Simulation summary

Within HSE06, rhombohedral AlHo3Ba6O12 [R-3] (remark: 4f moments left out) is found to have a magnetic moment per atom of 0.00 μ_B/atom.
Within r²SCAN, orthorhombic Pa3Ge7Si2 [Amm2] is found to have a calculated bandgap energy of 0.00 eV.
BaMg(CO3)2 [R-3c] was studied in r2SCAN+rVV10, where its average volume per atom equals 12.0 Å^3/atom. In experiments on BaMg(CO3)2 (R32), the volume is 12.21 Å³/atom (diffraction).
CeTc4P2 [Cmmm] was studied in PBE, where its magnetic moment per atom equals 0.04 μ_B/atom.
Within PBE, tetragonal CrSeCl [I41md] is found to have an average volume per atom of 22.3 Å^3/atom.
Within r²SCAN, rhombohedral YNaTe2 [R-3m] is found to have a volumetric mass density of 4.80 g/cm³, an E_compound − E_competing phases of -103 meV/atom and an E_coh per atom of 4.02 eV/atom.
orthorhombic CuLiO [Cmme] was studied in r²SCAN, where its average volume per atom equals 10.1 Å^3/atom. As measured, CuLiO (I4/mmm) has a volume of 11.50 Å³/atom (diffraction).
Sr4Fe2Te4I5 [I4/m] was studied in r2SCAN+rVV10, where its magnetic moment per atom equals 0.00 μ_B/atom.
Sr2CrNbO6 [Fm-3m] was studied in r2SCAN+rVV10, where its spontaneous magnetization equals 0.00 T.
InAs was studied in r2SCAN+rVV10, where its magnetic moment per atom equals 0.00 μ_B/atom.
Within r2SCAN+rVV10, trigonal AlO3H3 [P31m] is found to have an average volume per atom of 7.4 Å^3/atom. Experimentally, AlO3H3 (P21/c) has a volume of 7.39 Å³/atom (diffraction).
monoclinic MnNa2O3 [C2/m] was studied in r2SCAN+U, where its volumetric mass density equals 4.00 g/cm³ and its E_compound − E_competing phases equals -75 meV/atom.